Calculated properties

Calculations on rock-salt SnAs (Fm-3m) (-1% uniaxial strain along [001]) with DFT-r2SCAN yield a V/N of 23.6 A^3/atom.
With PET-OMat-S (machine-learned potential), we obtain for D022-TiGa3 (I4/mmm, No. 139) (remark: without LO-TO splitting) an ω_max(Γ) of 256 1/cm.
With DFT-PBEsol, we obtain for TiZr2N3 (P-3m1) (on the lattice of HfZr2N3) an average DOS within approximately ±0.2 eV of the Fermi level of 0.373 states/eV per atom, a ħω_p (directional average) of 6.928 eV, a bare in-plane plasma frequency ωp,ab of 6.804 eV, a c-axis Drude plasma frequency of 7.170 eV, an orientation-averaged ρλ product of 7.825 10⁻¹⁶ Ω m² and a bulk resistivity × MFP, basal plane of 7.848 10⁻¹⁶ Ω m².
With AM05, we obtain for sphalerite (ZnS) (uniaxial [111] strain of +1%) a V/N of 19.3 A^3/atom. In the lab, unstrained ZnS (F-43m) shows a volume of 19.78 Å³/atom (diffraction).
Calculations on InGaO3 II with PET-OMat-S (machine-learned potential) yield a V/N of 12.0 A^3/atom. As measured, it has a volume of 11.42 Å³/atom (diffraction).
Calculations on PtCuAl2 (P3m1) with DFT-PBEsol yield a stiffness matrix element C33 of 267.0 GPa, a stiffness matrix element C44 of 41.64 GPa, a ħω_p (directional average) of 6.439 eV, a bare in-plane plasma frequency ωp,ab of 6.072 eV, a c-axis Drude plasma frequency of 7.116 eV and a Poisson's ratio νH in the Hill approximation of 0.357.
With revPBE, we obtain for AlB2N3 (I-4m2, No. 119) (-1.6% isotropic strain within the (001) plane) (remark: doubtful) a harmonic mean of the directional hole effective masses of 0.778 m₀.
With DFT-r2SCAN, we obtain for antifluorite Li2Se (Fm-3m, No. 225) a harmonic mean of the directional hole effective masses of 0.615 m₀.
Calculations on NiAl (P4/mmm) (on the lattice of NiZn) with WC yield a net magnetization of 0.00 μB/atom.
Calculations on Be (P63/mmc, No. 194) (under 5 GPa pressure) with MACE-MPA-0 (machine-learned potential) yield a V/N of 7.5 A^3/atom. In experiments on Be (P63/mmc) at ambient pressure, the volume is 8.11 Å³/atom (diffraction).
Calculations on ordered CuI0.75Br0.25 (P-43m, No. 215) with DFT-PBEsol yield a compression modulus of 50 GPa.
With DFT-r2SCAN, we obtain for lithium niobite (LiNbO2) (under 8 GPa pressure) a harmonic mean of the directional hole effective masses of 0.605 m₀.